r²SCAN+rVV10 with HSE06 band edges run on anti-Ruddlesden–Popper Ca4Bi2O, calcium interstitial (Ca(i)), under the most favorable growth conditions for the defect (remark: further charges may be stable) finished: E_f(q = +2, EF = E_VBM) = -0.10 eV, E_f(q = +1, EF = E_VBM) = 1.30 eV
HSE06+SOC run on Sr3TeS2 (#164) finished: carrier concentration n = p in the undoped material at 900 K = 2.1e+14 per cm³
r²SCAN+SOC run on Mg2Ir5AlB2 (#127), electron carriers (remark: The undoped crystal's own electrons and holes change the coefficient by 10 μV/K or more up to 10²¹ per cm³ at 300 K, up to 10²¹ at 600 K and up to 10²¹ at 900 K, and the second set's often at heavier doping and lower temperature too. Those values, of which some even have their sign reversed, hang on the overlap, and on giving electrons and holes the same relaxation time. r2SCAN can close a real gap) finished: thermopower at 300 K for a doping level of 1e+18 cm⁻³ = 6 μV K⁻¹, thermopower at 300 K for a doping level of 1e+19 cm⁻³ = 6 μV K⁻¹, thermopower at 300 K for a doping level of 1e+20 cm⁻³ = 6 μV K⁻¹
r²SCAN+rVV10 run on Al (110)/1L GaTe junction finished: vacuum-level shift ΔE_vac upon sheet adsorption = 0.036 eV
r²SCAN run on BaFe4As12 (Im-3) finished: average Bader volume per Ba atom = 21.3 Å³, average Bader volume per Fe atom = 11.5 Å³, average Bader volume per As atom = 19.1 Å³
r²SCAN run on Rb2LiZnF6 (#166) finished: spin-wave exchange stiffness D = 188 meV Å², exchange stiffness = 0.54 pJ/m
r²SCAN with HSE06 band edges run on CaBi2O4 (#12), bismuth interstitial (Bi(i)), under the most favorable growth conditions for the defect (remark: further charges may be stable) finished: defect formation energy at mid-gap = 0.35 eV
HSE run on stannite-type Cu2ZnGeSe4, antimony-on-germanium substitution (SbGe) finished: zero-phonon line (ZPL) for hole capture at q = 0 = 0.55 eV, lattice relaxation energy for hole capture by the 0 charge state = 0.23 eV, average phonon energy for hole capture in charge state 0 = 22 meV, lower bound to the Huang-Rhys S factor for hole capture at a centre in charge state 0 = 10.5, classical NMP hole-capture barrier (initial charge state 0) = 0.11 eV, PL peak position for radiative hole capture by the 0 charge state = 0.32 eV
r²SCAN run on hP12-WB2 (P63/mmc) finished: a-axis CTE at 300 K = 3.9 10⁻⁶/K, thermal expansion coefficient along the b axis at 300 K = 3.9 10⁻⁶/K, coefficient of thermal expansion (CTE) in the c direction at 300 K = 6.6 10⁻⁶/K [experiment: linear thermal expansion coefficient 3.6 10⁻⁶/K (in the basal plane, 300 K, high-temperature X-ray powder diffraction), linear thermal expansion coefficient 4.2 10⁻⁶/K (along c, 300 K, high-temperature X-ray powder diffraction)]
r²SCAN+rVV10 run on RbAuSe3 (C2/c) finished: main component Vzz of the EFG tensor at Au = -47.6 ×10²¹ V/m², quadrupole asymmetry parameter for gold = 0.02
r²SCAN+rVV10 run on Ag2TeSe2S (Cc) finished: Ag a-axis RMS displacement at 298 K = 0.183 Å, root-mean-square displacement of silver atoms along b at 298 K = 0.171 Å, rms thermal displacement of Ag atoms parallel to c at 298 K = 0.203 Å, Te a-axis RMS displacement at 298 K = 0.128 Å, root-mean-square displacement of tellurium atoms along b at 298 K = 0.117 Å, rms thermal displacement of Te atoms parallel to c at 298 K = 0.136 Å
r²SCAN with HSE06 band edges run on orthorhombic CaZrO3 (#62), iron-on-zirconium substitution (FeZr), under the most favorable growth conditions for the defect finished: E_f(q = +2, EF = E_VBM) = -1.75 eV, E_f(q = +1, EF = E_VBM) = -1.02 eV, E_f(q = 0, EF = E_VBM) = 0.98 eV
HSE06+SOC run on La2MgSnO6 (#148), electron carriers finished: thermopower at 900 K for a doping level of 1e+18 cm⁻³ = -635 μV K⁻¹, thermopower at 900 K for a doping level of 1e+19 cm⁻³ = -439 μV K⁻¹, thermopower at 900 K for a doping level of 1e+20 cm⁻³ = -255 μV K⁻¹, thermopower at 900 K for a doping level of 1e+21 cm⁻³ = -120 μV K⁻¹
HSE run on Cu6Hg3As4S12 (#146), antisite arsenic on the copper sublattice (AsCu), 9b (0.03, 0.6, 0) (remark: further charges may be stable) finished: trap level Et − Ev (2+/+) = 0.16 eV, trap depth Ec − Et (2+/+) = 1.09 eV, trap level Et − Ev (+/0) = 0.34 eV, donor ionization energy (+/0) = 0.91 eV
r²SCAN+U run on Fe2ScOsO8 (#65) finished: main component Vzz of the EFG tensor at Os = 13.8 ×10²¹ V/m², quadrupole asymmetry parameter for osmium = 0.66, absolute value of the nuclear quadrupole coupling constant of osmium = 286 MHz, frequency of the uppermost Os NQR line = 153 MHz
r²SCAN run on NaAuF4 (#140) finished: absolute value of the nuclear quadrupole coupling constant of gold = 312 MHz, frequency of the uppermost Au NQR line = 156 MHz